{"compound": "cubic Ba3 In1 O1", "space_group": "Pm3̄m, cubic", "method": "DFT (PBEsol)", "density of states within about 0.2 eV of the Fermi energy [states/eV per atom]": 0.924, "G_Hill [GPa]": 17.54, "Hill Young's modulus E_H [GPa]": 45.36, "elastic stiffness c11 [GPa]": 57.37, "elastic stiffness c12 [GPa]": 26.08, "elastic stiffness c44 [GPa]": 18.93}
{"compound": "tetragonal Ag2 Ca3 Ga1", "space_group": "P4/mmm, tetragonal", "system": "-2% biaxial strain in the (100) plane", "method": "HISS", "density of states within about 0.2 eV of the Fermi energy [states/eV per atom]": 0.546, "average in-plane normal stress (+ tensile, − compressive) [GPa]": -1.337}
{"compound": "tetragonal Al3 Ca2 Mg1 Ni4", "space_group": "P4̄m2, tetragonal", "system": "-0.8% uniaxial strain along [001]", "method": "DFT (r2SCAN)", "remark": "doubtful", "density of states within about 0.2 eV of the Fermi energy [states/eV per atom]": 0.535}
{"compound": "hexagonal H3 K1 Pt1", "space_group": "P6₃/mmc, hexagonal", "system": "on the lattice of KPdH3", "method": "rVV10", "remark": "doubtful", "density of states within about 0.2 eV of the Fermi energy [states/eV per atom]": 0.088}
{"compound": "gamma′-Ni₃Al", "space_group": "Pm3̄m, cubic", "system": "+1.6% uniaxial strain along [111], other dimensions held", "method": "DFT (r2SCAN)", "density of states within about 0.2 eV of the Fermi energy [states/eV per atom]": 0.588, "average Fermi velocity [10⁵ m/s]": 3.105, "near-E_F spin polarization [%]": -64.69, "largest local spin magnetic moment μ_spin [μ_B]": 0.331, "measured": "unstrained Ni3Al (cubic Cu3Au type (L1_2), Pm-3m): ordered moment 0.075 μB (for Ni, magnetisation)"}
{"compound": "CuSbTe2", "space_group": "Amm2", "method": "mBEEF", "density of states within about 0.2 eV of the Fermi energy [states/eV per atom]": 0.399, "average Fermi velocity [10⁵ m/s]": 7.544}
{"compound": "rhombohedral Ag1 Au1 In1 Ni2", "space_group": "R3m, rhombohedral", "method": "DFT (PBEsol)", "density of states within about 0.2 eV of the Fermi energy [states/eV per atom]": 0.893}
{"compound": "3R-CaSi₂", "space_group": "R3̄m, rhombohedral", "method": "hybrid DFT (HSE06)", "density of states within about 0.2 eV of the Fermi energy [states/eV per atom]": 0.183, "average Fermi velocity [10⁵ m/s]": 4.364}
{"compound": "orthorhombic Cr1 Cu5", "space_group": "Cmmm, orthorhombic", "system": "on the lattice of CrPt5", "method": "DFT (r2SCAN)", "density of states within about 0.2 eV of the Fermi energy [states/eV per atom]": 0.365, "near-E_F spin polarization [%]": -9.34, "largest local spin magnetic moment μ_spin [μ_B]": 3.877}
{"compound": "MnAgGa2Te4", "space_group": "I-42m", "method": "DFT (PBEsol)", "density of states within about 0.2 eV of the Fermi energy [states/eV per atom]": 0.360, "near-E_F spin polarization [%]": -72.53, "G_Hill [GPa]": 10.88, "Hill Young's modulus E_H [GPa]": 30.00, "elastic stiffness c11 [GPa]": 54.41, "elastic stiffness c12 [GPa]": 32.26}
{"compound": "tetragonal Mo3 Ni2 Ru3", "space_group": "P4mm, tetragonal", "system": "on the lattice of W3Mo3Ni2", "method": "DFT-LDA", "density of states within about 0.2 eV of the Fermi energy [states/eV per atom]": 0.790}
{"compound": "tetragonal Ge2 Mn1 Ru1 Sc1", "space_group": "I4̄m2, tetragonal", "method": "r2SCAN+SOC", "density of states within about 0.2 eV of the Fermi energy [states/eV per atom]": 0.359, "largest local spin magnetic moment μ_spin [μ_B]": 3.215, "maximum absolute m_orb over all atomic sites [μ_B]": 0.023}
{"compound": "tetragonal Co1 Ir1 Ni5", "space_group": "I4mm, tetragonal", "method": "WC", "density of states within about 0.2 eV of the Fermi energy [states/eV per atom]": 1.545, "near-E_F spin polarization [%]": -54.79, "largest local spin magnetic moment μ_spin [μ_B]": 1.787}
{"compound": "orthorhombic Ag1 Co6 Cu1", "space_group": "Pmm2, orthorhombic", "method": "MS-B86bl", "density of states within about 0.2 eV of the Fermi energy [states/eV per atom]": 0.724, "near-E_F spin polarization [%]": -59.78, "largest local spin magnetic moment μ_spin [μ_B]": 1.933}
{"compound": "tetragonal Co4 Ni1", "space_group": "I4/mmm, tetragonal", "system": "on the lattice of NiCu4", "method": "MS0", "density of states within about 0.2 eV of the Fermi energy [states/eV per atom]": 0.740, "near-E_F spin polarization [%]": -57.01, "largest local spin magnetic moment μ_spin [μ_B]": 1.794}
{"compound": "monoclinic Co1 Cu3 Ni4", "space_group": "P2/m, monoclinic", "system": "-1% biaxial strain in the (001) plane", "method": "DFT (r2SCAN)", "density of states within about 0.2 eV of the Fermi energy [states/eV per atom]": 0.836, "near-E_F spin polarization [%]": -60.64, "largest local spin magnetic moment μ_spin [μ_B]": 1.984}
{"compound": "cubic Ba2 Fe1 O6 Pb1", "space_group": "Fm3̄m, cubic", "method": "DFT (r2SCAN)", "remark": "not the ground state", "density of states within about 0.2 eV of the Fermi energy [states/eV per atom]": 0.126, "near-E_F spin polarization [%]": 68.14, "largest local spin magnetic moment μ_spin [μ_B]": 3.272}
{"compound": "CdI2-type HfTe₂", "system": "-1.6% uniaxial strain along [11-20]", "method": "r2SCAN+D3(BJ)", "density of states within about 0.2 eV of the Fermi energy [states/eV per atom]": 0.184, "average Fermi velocity [10⁵ m/s]": 3.984, "strain energy [meV per atom]": 1.985, "σ_uniaxial (tensile > 0) [GPa]": -1.280}
{"compound": "tetragonal Au4 W1", "space_group": "I4/m, tetragonal", "system": "+2% uniaxial strain along [100]", "method": "MGGAC", "remark": "doubtful: the average over energy may be far from the value at the Fermi level itself, and can even change the other way", "density of states within about 0.2 eV of the Fermi energy [states/eV per atom]": 0.902}
{"compound": "tetragonal C5 Ta1 Zr4", "space_group": "I4/m, tetragonal", "method": "HISS", "density of states within about 0.2 eV of the Fermi energy [states/eV per atom]": 0.130}
{"compound": "trigonal Ir1 La1 O6 Sb1", "space_group": "P312, trigonal", "method": "vdW-DF2", "density of states within about 0.2 eV of the Fermi energy [states/eV per atom]": 0.551, "near-E_F spin polarization [%]": -80.10, "largest local spin magnetic moment μ_spin [μ_B]": 0.590}
{"compound": "tetragonal Co6 Mg1 Ta1", "space_group": "P4/mmm, tetragonal", "method": "DFT (PBEsol)", "density of states within about 0.2 eV of the Fermi energy [states/eV per atom]": 1.278, "near-E_F spin polarization [%]": -79.16, "G_Hill [GPa]": 76.32, "Hill Young's modulus E_H [GPa]": 203.4, "elastic stiffness c11 [GPa]": 264.8, "elastic stiffness c12 [GPa]": 171.1}
{"compound": "hexagonal Au1 Cd1 La2 Si2", "space_group": "P6̄m2, hexagonal", "system": "on the lattice of La2AuZnSi2", "method": "DFT (PBEsol)", "density of states within about 0.2 eV of the Fermi energy [states/eV per atom]": 0.855}
{"compound": "hexagonal C2 In1 Pb1 Sc4", "space_group": "P6̄m2, hexagonal", "method": "DFT (PBEsol)", "density of states within about 0.2 eV of the Fermi energy [states/eV per atom]": 0.477, "G_Hill [GPa]": 59.21, "Hill Young's modulus E_H [GPa]": 146.4, "elastic stiffness c11 [GPa]": 189.8, "elastic stiffness c12 [GPa]": 61.74, "elastic stiffness c13 [GPa]": 39.74}